{"formula": "Y2ScInN4", "sg": "R-3m", "case": "superlattice with a 1 + 1 repeat", "xc": "PET-MAD-S 1.6 (machine-learned potential)", "Voigt–Reuss–Hill shear modulus [GPa]": 104.9, "Hill Young's modulus E_H [GPa]": 260.7, "single-crystal elastic constant C11 [GPa]": 328.6, "single-crystal elastic constant C12 [GPa]": 94.65, "single-crystal elastic constant C13 [GPa]": 83.07, "single-crystal elastic constant C33 [GPa]": 339.3}
{"formula": "HfNbCN", "sg": "P3m1", "xc": "PET-OMAD-S (machine-learned potential)", "Voigt–Reuss–Hill shear modulus [GPa]": 147.7, "Hill Young's modulus E_H [GPa]": 373.5, "single-crystal elastic constant C11 [GPa]": 488.1, "single-crystal elastic constant C12 [GPa]": 174.0, "single-crystal elastic constant C13 [GPa]": 129.9, "single-crystal elastic constant C33 [GPa]": 534.3}
{"formula": "BaSrTiSnO6", "sg": "P4/mmm", "case": "superlattice with a 2 + 2 repeat", "xc": "SevenNet-l3i5 (machine-learned potential)", "Voigt–Reuss–Hill shear modulus [GPa]": 94.89, "Hill Young's modulus E_H [GPa]": 235.4, "single-crystal elastic constant C11 [GPa]": 276.7, "single-crystal elastic constant C12 [GPa]": 86.22, "single-crystal elastic constant C13 [GPa]": 88.94, "single-crystal elastic constant C33 [GPa]": 280.4}
{"formula": "Ta2AsP", "sg": "Imm2", "xc": "SevenNet-0 (machine-learned potential)", "Voigt–Reuss–Hill shear modulus [GPa]": 59.54, "Hill Young's modulus E_H [GPa]": 160.5, "highest Γ-point phonon frequency of the simulation cell [cm-1]": 331.2}
{"formula": "BaSrCuO2Br", "sg": "R3m", "case": "superlattice with a 1 + 1 repeat", "xc": "MACE-MPA-0+D3(BJ) (machine-learned potential)", "Voigt–Reuss–Hill shear modulus [GPa]": 15.24, "Hill Young's modulus E_H [GPa]": 40.97, "highest Γ-point phonon frequency of the simulation cell [cm-1]": 632.0, "VRH Poisson's ratio": 0.344, "polycrystalline longitudinal sound velocity [km/s]": 3.738, "isotropic aggregate V_S [km/s]": 1.823}
{"formula": "Ga4PAsBi2", "sg": "Cm", "xc": "PET-OMat-S (machine-learned potential)", "Voigt–Reuss–Hill shear modulus [GPa]": 23.91, "Hill Young's modulus E_H [GPa]": 60.96, "highest Γ-point phonon frequency of the simulation cell [cm-1]": 318.1, "VRH Poisson's ratio": 0.275, "polycrystalline longitudinal sound velocity [km/s]": 3.585, "isotropic aggregate V_S [km/s]": 1.998}
{"formula": "PbSnSSe", "sg": "R3m", "xc": "PET-OMat-S (machine-learned potential)", "Voigt–Reuss–Hill shear modulus [GPa]": 14.68, "Hill Young's modulus E_H [GPa]": 38.97, "single-crystal elastic constant C11 [GPa]": 68.02, "single-crystal elastic constant C12 [GPa]": 26.17, "single-crystal elastic constant C13 [GPa]": 28.52, "single-crystal elastic constant C33 [GPa]": 43.55}
{"formula": "RbAgY2F8", "sg": "P2/m", "case": "superlattice with a 1 + 1 repeat", "xc": "SevenNet-l3i5+D3(BJ) (machine-learned potential)", "Voigt–Reuss–Hill shear modulus [GPa]": 24.65, "Hill Young's modulus E_H [GPa]": 64.95}
{"formula": "B1 ScN", "xc": "r2SCAN", "Voigt–Reuss–Hill shear modulus [GPa]": 168.6, "Hill Young's modulus E_H [GPa]": 400.4, "single-crystal elastic constant C11 [GPa]": 417.0, "single-crystal elastic constant C12 [GPa]": 111.4, "single-crystal elastic constant C44 [GPa]": 180.1, "VRH Poisson's ratio": 0.187}
{"formula": "InGaNAs", "sg": "Pm", "case": "1 + 1 superlattice", "xc": "MACE-MPA-0 (machine-learned potential)", "Voigt–Reuss–Hill shear modulus [GPa]": 25.29, "Hill Young's modulus E_H [GPa]": 67.85, "VRH Poisson's ratio": 0.342, "hardness (Vickers, empirical estimate) [GPa]": 3.818, "polycrystalline longitudinal sound velocity [km/s]": 4.240, "isotropic aggregate V_S [km/s]": 2.080}
{"formula": "PdPtGeSi", "sg": "Pm", "case": "superlattice with a 1 + 1 repeat", "xc": "MACE-MPA-0 (machine-learned potential)", "Voigt–Reuss–Hill shear modulus [GPa]": 50.28, "Hill Young's modulus E_H [GPa]": 135.2, "highest Γ-point phonon frequency of the simulation cell [cm-1]": 332.0}
{"formula": "TaNbC", "sg": "P3m1", "xc": "SevenNet-0 (machine-learned potential)", "Voigt–Reuss–Hill shear modulus [GPa]": 66.11, "Hill Young's modulus E_H [GPa]": 181.1, "single-crystal elastic constant C11 [GPa]": 338.8, "single-crystal elastic constant C12 [GPa]": 163.4, "single-crystal elastic constant C13 [GPa]": 180.6, "single-crystal elastic constant C33 [GPa]": 368.0}
{"formula": "CrFeTe2", "sg": "Pmma", "case": "superlattice with a 1 + 1 repeat", "xc": "SevenNet-l3i5 (machine-learned potential)", "remark": "not the ground state", "Voigt–Reuss–Hill shear modulus [GPa]": 33.84, "Hill Young's modulus E_H [GPa]": 82.97, "VRH Poisson's ratio": 0.226, "polycrystalline longitudinal sound velocity [km/s]": 3.594, "isotropic aggregate V_S [km/s]": 2.138, "Debye temperature from elastic wave velocities [K]": 258.1}
{"formula": "GaP", "experiment": "shear modulus = 55.3 GPa (isotropic average of measured elastic constants), Young's modulus = 142.9 GPa (zincblende, isotropic polycrystal average), C11 = 140.5 GPa (298 K), C12 = 62.53 GPa (single crystal, 300 K), C44 = 71.43 GPa, Poisson's ratio = 0.31 (single crystal)", "xc": "LDA", "Voigt–Reuss–Hill shear modulus [GPa]": 53.08, "Hill Young's modulus E_H [GPa]": 133.6, "single-crystal elastic constant C11 [GPa]": 141.7, "single-crystal elastic constant C12 [GPa]": 67.65, "single-crystal elastic constant C44 [GPa]": 67.60, "VRH Poisson's ratio": 0.259}
{"formula": "K2CdPbPSb", "sg": "Pc", "case": "superlattice with a 2 + 2 repeat", "xc": "PET-OMAD-S (machine-learned potential)", "Voigt–Reuss–Hill shear modulus [GPa]": 10.44, "Hill Young's modulus E_H [GPa]": 26.67, "VRH Poisson's ratio": 0.277, "polycrystalline longitudinal sound velocity [km/s]": 2.751, "isotropic aggregate V_S [km/s]": 1.527, "Debye temperature from elastic wave velocities [K]": 156.3}
{"formula": "WMoSe2S2", "sg": "P-6m2", "case": "superlattice with a 2 + 2 repeat", "xc": "SevenNet-0+D3(BJ) (machine-learned potential)", "Voigt–Reuss–Hill shear modulus [GPa]": 22.35, "Hill Young's modulus E_H [GPa]": 59.53, "single-crystal elastic constant C11 [GPa]": 164.2, "single-crystal elastic constant C12 [GPa]": 91.41, "single-crystal elastic constant C13 [GPa]": 20.47, "single-crystal elastic constant C33 [GPa]": 54.05}
{"formula": "Li2Mg2BiAs", "sg": "P21/m", "case": "superlattice with a 2 + 2 repeat", "xc": "PET-OMat-S (machine-learned potential)", "Voigt–Reuss–Hill shear modulus [GPa]": 26.06, "Hill Young's modulus E_H [GPa]": 64.66}
{"formula": "MoWN2", "sg": "P3m1", "case": "superlattice with a 2 + 2 repeat", "xc": "PET-OMat-S (machine-learned potential)", "Voigt–Reuss–Hill shear modulus [GPa]": 205.5, "Hill Young's modulus E_H [GPa]": 519.7, "highest Γ-point phonon frequency of the simulation cell [cm-1]": 621.0, "VRH Poisson's ratio": 0.265, "polycrystalline longitudinal sound velocity [km/s]": 7.157, "isotropic aggregate V_S [km/s]": 4.048}
{"formula": "Ta4MoWCo2", "sg": "P4/nmm", "case": "superlattice with a 2 + 2 repeat", "xc": "EAM (force field)", "Voigt–Reuss–Hill shear modulus [GPa]": 51.74, "Hill Young's modulus E_H [GPa]": 140.8}
{"formula": "Cs2V2I3Br3", "sg": "P-3m1", "case": "superlattice with a 2 + 2 repeat", "xc": "PET-OMat-S+D3(BJ) (machine-learned potential)", "remark": "not the ground state", "Voigt–Reuss–Hill shear modulus [GPa]": 6.25, "Hill Young's modulus E_H [GPa]": 16.54, "VRH Poisson's ratio": 0.323, "polycrystalline longitudinal sound velocity [km/s]": 2.265, "isotropic aggregate V_S [km/s]": 1.159, "Debye temperature from elastic wave velocities [K]": 117.9}
{"formula": "CoNiPtCu3", "sg": "P3m1", "case": "1 + 1 superlattice", "xc": "MACE-MPA-0 (machine-learned potential)", "Voigt–Reuss–Hill shear modulus [GPa]": 63.80, "Hill Young's modulus E_H [GPa]": 169.7, "single-crystal elastic constant C11 [GPa]": 290.5, "single-crystal elastic constant C12 [GPa]": 129.7, "single-crystal elastic constant C13 [GPa]": 94.51, "single-crystal elastic constant C33 [GPa]": 282.7}
{"formula": "CuIr", "sg": "P4/mmm", "case": "superlattice with a 1 + 1 repeat", "xc": "PET-OMAD-S (machine-learned potential)", "Voigt–Reuss–Hill shear modulus [GPa]": 82.10, "Hill Young's modulus E_H [GPa]": 220.6, "VRH Poisson's ratio": 0.343, "polycrystalline longitudinal sound velocity [km/s]": 4.562, "isotropic aggregate V_S [km/s]": 2.229, "Debye temperature from elastic wave velocities [K]": 318.3}
{"formula": "GaAlCO", "sg": "P3m1", "xc": "MACE-MPA-0 (machine-learned potential)", "Voigt–Reuss–Hill shear modulus [GPa]": 59.37, "Hill Young's modulus E_H [GPa]": 155.6, "single-crystal elastic constant C11 [GPa]": 235.2, "single-crystal elastic constant C12 [GPa]": 104.0, "single-crystal elastic constant C13 [GPa]": 86.66, "single-crystal elastic constant C33 [GPa]": 210.1}
{"formula": "Li2MgAg", "sg": "Pmma", "case": "2 + 2 superlattice", "xc": "SevenNet-0 (machine-learned potential)", "Voigt–Reuss–Hill shear modulus [GPa]": 11.00, "Hill Young's modulus E_H [GPa]": 29.58, "VRH Poisson's ratio": 0.344, "polycrystalline longitudinal sound velocity [km/s]": 3.711, "isotropic aggregate V_S [km/s]": 1.810, "Debye temperature from elastic wave velocities [K]": 230.8}